Formula, Space group, System, Theory, Remark, Result, experimental value
In3GaAl3P7, "R3m, No. 160", -2% (0001) biaxial strain, r²SCAN, -, mean electron mass 0.35 electron masses, -
Fe3ZnGe2, P6/mmm, -, PET-OMat-S (machine-learned potential), -, volume 15 Å³ per atom, -
Hf6Sn2As, P-62m, -, r²SCAN+SOC, -, energy of formation -0.6 eV per atom, -
C10H8N2S, P-1, at 4.5 GPa, MACE-MPA-0+D3(BJ) (machine-learned potential), doubtful: it relaxed to a cell whose proportions differ from the given one's by over 8%, volume 9 Å³ per atom, "C10H8N2S (P-1) at ambient pressure: volume = 10.49 Å³/atom (120 K, diffraction)"
BaScB2O6, R-3, -, GGA-PBEsol, -, calculated band gap 0.0 eV, -
Sb4MnSe8, "R-3m, No. 166", "+2.4% biaxial strain parallel to (0001), zero out-of-plane strain", SevenNet-l3i5 (machine-learned potential), -, "energy relative to the unstrained cell 8.513 meV/atom; mean in-plane stress, positive in tension 1.991 GPa", -
Mg2Pb2SnSe5, I4/mmm, at 2 GPa, PET-OMAD-S (machine-learned potential), -, volume 24 Å³ per atom, -
HgN3, "P21/c, No. 14", external pressure of 1 GPa, r²SCAN+D3(BJ), doubtful, hole mass (harmonic mean over directions) 0.694 m_e, -
YTiMoIr2, I-4m2, -, PET-OMAD-S (machine-learned potential), -, bulk modulus 173 GPa, -
Ruddlesden–Popper K3Cd2F7, -, -, LDA, -, mean electron mass 0.50 electron masses, -
PtNi7, "P-6m2, No. 187", +1.5% [11-20] uniaxial strain, r²SCAN, -, calculated band gap 0.0 eV, -
MnCr5, "Cmmm, No. 65", -, mBEEF, -, density of states within about 0.2 eV of the Fermi level 0.894 states/eV per atom, -